First-principles data

Crystal & Space group & Case & Functional & Remark & Result & experiment \\
\hline
orthorhombic CdZnSeTe & Pmm2 & - & DFT-LDA & - & bulk modulus 56 GPa & - \\
Nb2VNi & Ama2 & +1.6% uniaxial strain along [010], other dimensions held & r²SCAN & - & density of states within about 0.2 eV of the Fermi level 1.301 states/eV per atom; energy relative to the unstrained cell 3.647 meV/atom; uniaxial stress, positive in tension 4.674 GPa & - \\
tetragonal HfAu$_{5}$Zn$_{4}$ & P4/mmm & +2% biaxial strain parallel to (001), zero out-of-plane strain & GGA-PBEsol & - & density of states within about 0.2 eV of the Fermi level 0.399 states/eV per atom; mean in-plane stress, positive in tension 5.233 GPa & - \\
trigonal TiTa$_{2}$S$_{2}$Se$_{4}$ & P3m1 & - & PBEsol+DMFT & - & calculated band gap 0.00 eV & - \\
Al2TiO5 & Pnnm & +3% biaxial strain in the (010) plane & PET-MAD-S 1.6 (machine-learned potential) & - & volume 12.1 Å³/atom & - \\
ScRhSnAl4 & P4/mmm & +1% biaxial strain in the (100) plane & r²SCAN & - & volume 18.1 Å³/atom & - \\
cubic ZrCo$_{5}$ & F-43m & - & r²SCAN & - & formation energy -0.13 eV/atom & - \\
Ni3GeSe4 & Pc & - & r²SCAN & - & density 5.951 g/cm³; mean distance to the nearest neighbour 2.307 Å; lattice constant a 6.633 Å; lattice constant b 7.665 Å; lattice constant c 6.574 Å; β of the conventional cell 109.5 ° & - \\
monoclinic C$_{18}$H$_{10}$Br$_{2}$N$_{2}$O$_{4}$ & P2$_{1}$/c & - & r2SCAN+D3(BJ) & doubtful: the cell's symmetry or starting geometry may have kept it from a lower structure & shortest distance from O to its first shell of neighbours 1.234 Å; longest distance from O to its first shell of neighbours 1.255 Å & - \\
C8H8OS2 & P-1 & +1.5% biaxial strain in the (001) plane, other dimensions held & r2SCAN+D3(BJ)-ATM & - & hole mass (harmonic mean over directions) 4.755 m_e; energy relative to the unstrained cell 0.311 meV/atom; mean in-plane stress, positive in tension 0.337 GPa & - \\
tetragonal KLiCrO$_{4}$ & I-4 & biaxially strained by +2% in the (001) plane & HSE & - & volume 17.9 Å³/atom & unstrained KLiCrO4 (Pna21): volume = 15.01 Å³/atom (diffraction) \\
TiSnPtTe6 & Cm & -3.6% biaxial strain in the (010) plane & HSE & - & calculated band gap 0.00 eV & - \\